DFT results

According to GGA-PBEsol, Ni2CoGaO6 (R3) (+3% biaxial strain in the (0001) plane) has a maximum local spin moment of 1.106 Bohr magnetons, an E_strained − E_unstrained of 18.52 meV/atom and a mean biaxial stress (tension positive) of 11.07 GPa.
At the PBEsol+DMFT level, Pd3NiSn2Sb6 (R-3, #148) shows a long-time d-shell moment in the paramagnet (maximum over sites) of 0.000 Bohr magnetons, a maximum short-time (τ = 0) d-shell moment of 0.994 Bohr magnetons and a quasiparticle mass enhancement 1/Z of 1.018.
At the r²SCAN level, TiMnInC (P6_3mc, #186) shows a magnetic moment per atom of 0.80 μB per atom.
According to r²SCANh, Pb2GeO4 (lead orthogermanate) (I4/mmm, #139) (under 16 GPa) has a computed minimum direct band gap of 3.132 eV.
According to DFT-LDA, GeGaSbSe (P3m1, #156) has a formation energy from the elements of -0.19 eV per atom.
At the mBJ level, HgSe (mercury selenide) (P3_221, #154) shows an effective mass of electrons of 0.49 m0. In experiments on HgSe (F-43m), the electron mass is 0.03 m_e (density-of-states).
At the r²SCAN+rVV10 level, InTaO4 (Cmcm) shows a computed minimum direct band gap of 4.000 eV.
At the optB86b-vdW+U+SOC level, C10H2CuF12O4 (P-1, #2) (under 1 GPa) shows a maximum local spin moment of 0.654 Bohr magnetons and a magnitude of the largest atomic orbital magnetic moment of 0.036 Bohr magnetons.
According to HSE, Cu2CdTiSe4 (Fmm2, #42) has a computed band gap E_g of 1.51 eV.
At the TASK level, Rb4NaAgLi2Te4 (I-42m, #121) shows a computed band gap E_g of 3.73 eV.
According to HSE06+D3, C10H2I2O2S2 (C2/c) has a computed minimum direct band gap of 1.686 eV and a hole effective mass m_h* harmonically averaged over directions of 2.159 m0.
According to r²SCAN+rVV10, SrMnBi2 (I-4m2, #119) (under 6 GPa) has a magnetic moment per atom of 0.00 μB per atom.
According to PET-OMAD-S (machine-learned potential), BaCd2 (P6/mmm) has a bulk modulus B_0 of 28 GPa.
At the HSE level, Sn4CdSe2Te3 (R3m, #160) shows a computed minimum direct band gap of 0.461 eV.
According to r²SCAN+D3(BJ), ZrTaSnS6 (Cm, #8) ((001) biaxial strain, ε = +0.5%) has a lattice parameter a of 13.34 Å, a lattice parameter b of 3.575 Å, a cell parameter along the c axis of 8.590 Å, a crystal density of 4.877 g/cc, an average distance from each atom to its closest neighbor of 2.499 Å and a minimum first-shell distance around Sn of 2.558 Å.
According to HSE12, AgCuZnSnSe4 (C2) (C2 order) has a computed band gap E_g of 1.30 eV. In the lab, AgCuZnSnSe4 (alloy, I-4) shows a band gap of 1.12 eV (film).
According to PET-OMat-S (machine-learned potential), CoNi2Li (P4/mmm, #123) has a lowest Γ-point phonon frequency excluding acoustic modes (imaginary reported as negative) of 142.9 cm-1.
According to PET-OMat-S (machine-learned potential), Ti4SnSiN2 (P-6m2, #187) has a modulus of rigidity (Hill average) of 91.34 GPa, a VRH-averaged elastic modulus E of 230.8 GPa, a stiffness matrix element C11 of 248.4 GPa, a stiffness matrix element C12 of 97.94 GPa, a stiffness matrix element C13 of 119.7 GPa and a stiffness matrix element C33 of 301.5 GPa.
At the HSE12s level, Ti2RuNiBi2 (I-42d) (on the lattice of Ti2RuNiSb2) shows a computed minimum direct band gap of 0.637 eV.
According to DFT-LDA, Sc3Ga2Al3P8 (Cmm2, #35) ((001) biaxial strain, ε = -0.8%) has an effective mass of electrons of 0.32 m0.
At the r²SCAN level, CaSbO3 (R-3) shows a crystal density of 5.106 g/cc, an average distance from each atom to its closest neighbor of 2.094 Å, a lattice parameter a of 5.820 Å, a cell parameter along the c axis of 13.96 Å and an average distance from the Sb site to its 6 nearest neighbors of 2.136 Å.
According to r²SCAN+rVV10, In2Al6Sb5As3 (P3m1) (-1.5% biaxial strain in the (0001) plane) has a median energy of optical transitions of 4.079 eV, an E_strained − E_unstrained of 5.288 meV/atom and a mean biaxial stress (tension positive) of -2.051 GPa.
At the SCAN+rVV10 level, cubic antiperovskite Ba3SnO ((001) biaxial strain, ε = -1.5%) shows an atomic volume of 31.4 Å^3/atom. In experiments on unstrained Ba3SnO (Pm-3m), the volume is 32.34 Å³/atom (diffraction).
At the HSE level, MgY2 (I4/mmm, #139) ((100) biaxial strain, ε = +2.25%) shows a density of states within about 0.2 eV of the Fermi energy of 0.858 states/eV per atom, a ⟨v_F⟩ of 2.948 10⁵ m/s, an E_strained − E_unstrained of 6.928 meV/atom and a mean biaxial stress (tension positive) of 1.608 GPa.